{"compound": "Zr3Ag3Hg2", "space_group": "Pmm2, #25", "method": "PBEsol", "calculated bandgap energy [eV]": 0.0}
{"compound": "VW3", "space_group": "Cmmm, #65", "system": "under biaxial strain of +0.8% in the (010) plane", "method": "PBEsol", "density of states within about 0.2 eV of the Fermi energy [states/eV per atom]": 0.485, "mean Fermi speed [10⁵ m/s]": 6.071, "energy relative to the unstrained structure [meV/atom]": 2.653, "average in-plane stress (tensile positive) [GPa]": 3.476}
{"compound": "BaHfO2F2", "space_group": "R3m, #160", "method": "HSE06@PBE", "calculated bandgap energy [eV]": 6.4}
{"compound": "cesium lead triiodide", "space_group": "Pnma, #62", "experiment": "volume = 44.51 Å³/atom (295 K, diffraction)", "method": "PW91", "cell volume per atom [Å³/atom]": 47}
{"compound": "HgZnSSe", "space_group": "R3m, #160", "method": "PET-OMAD-S (machine-learned potential)", "cell volume per atom [Å³/atom]": 24}
{"compound": "Nb2CN", "space_group": "Imma, #74", "system": "+0.5% axial strain in the [100] direction", "method": "PET-OMat-S (machine-learned potential)", "energy relative to the unstrained structure [meV/atom]": 0.470, "stress along the uniaxial loading direction (positive for tension) [GPa]": 2.598}
{"compound": "Ge3Si3N8", "space_group": "R-3m, #166", "method": "PET-MAD-S 1.6 (machine-learned potential)", "lowest zone-center optical phonon frequency (negative if imaginary) [cm⁻¹]": 159.6}
{"compound": "Ruddlesden-Popper Sr2ZrO4", "space_group": "I4/mmm", "system": "+0.8% biaxial strain in the (001) plane", "method": "revTPSS", "calculated E_g (direct) [eV]": 3.336}
{"compound": "HfSnTe3S", "space_group": "Pm, #6", "system": "under +1.5% shear between [010] and [100]", "method": "PBE+D3(BJ)", "calculated bandgap energy [eV]": 0.0}
{"compound": "bcc iron", "space_group": "Im-3m, #229", "experiment": "volume = 11.73 Å³/atom (diffraction)", "method": "LDA", "cell volume per atom [Å³/atom]": 10}
{"compound": "HfVO4", "space_group": "I4_1md, #109", "method": "PBE", "cell volume per atom [Å³/atom]": 11}
{"compound": "CsCl-type PdMn", "system": "under biaxial strain of +1.5% in the (110) plane", "experiment": "unstrained PdMn (Pm-3m): volume = 15.63 Å³/atom (diffraction)", "method": "PBEsol", "cell volume per atom [Å³/atom]": 14}
{"compound": "Fe3Pt5", "space_group": "Pm, #6", "method": "WC", "net magnetization [μB/atom]": 1.2}
{"compound": "cubic BTO", "experiment": "band gap = 3.41 eV (thermal gap from high-temperature equilibrium conductivity (above 600 C), conductivity minimum vs PO2)", "method": "PBE0", "calculated E_g (direct) [eV]": 3.930}
{"compound": "MnFeCo2Ni4", "space_group": "C2/m, #12", "method": "MEAM (force field)", "lowest zone-center optical phonon frequency (negative if imaginary) [cm⁻¹]": 133.7}
{"compound": "TiMoN", "space_group": "I-4m2, #119", "system": "+1% axial strain in the [001] direction", "method": "LDA", "density of states within about 0.2 eV of the Fermi energy [states/eV per atom]": 0.511, "energy relative to the unstrained structure [meV/atom]": 0.875, "stress along the uniaxial loading direction (positive for tension) [GPa]": 2.428}
{"compound": "θ-CuGa2", "system": "under biaxial strain of +4.5% in the (001) plane", "method": "PBE+D3(BJ)", "remark": "without LO-TO splitting", "highest optical phonon frequency at Γ [cm⁻¹]": 242}
{"compound": "Ta2Se5", "space_group": "Cmmm, #65", "system": "at p = 1 GPa", "method": "SevenNet-l3i5 (machine-learned potential)", "cell volume per atom [Å³/atom]": 28}
{"compound": "lithium iron(III) pyrophosphate", "space_group": "P2_1, #4", "method": "PBE", "remark": "not the ground state", "net magnetization [μB/atom]": 0.5}
{"compound": "Cu3Ag3Sn2", "space_group": "P4mm, #99", "system": "under biaxial strain of -1.5% in the (001) plane", "method": "r2SCAN", "ε_⊥ (normal to the (001) plane) [%]": 2.677}
{"compound": "TiMoN2", "space_group": "P6_3/mmc, #194", "method": "LDA", "cell volume per atom [Å³/atom]": 9}
{"compound": "ZrMoN2", "space_group": "P-6m2, #187", "system": "under biaxial strain of -0.75% in the (0001) plane", "method": "PBEsol", "cell volume per atom [Å³/atom]": 11}
{"compound": "WMoO6", "space_group": "P4/mmm, #123", "method": "r2SCAN", "remark": "doubtful: it includes the strain energy of another functional's geometry", "ΔH_f [eV atom⁻¹]": -2.1}
{"compound": "WSeTe", "space_group": "R3m, #160", "method": "PBE+D3(BJ)", "calculated bandgap energy [eV]": 0.7}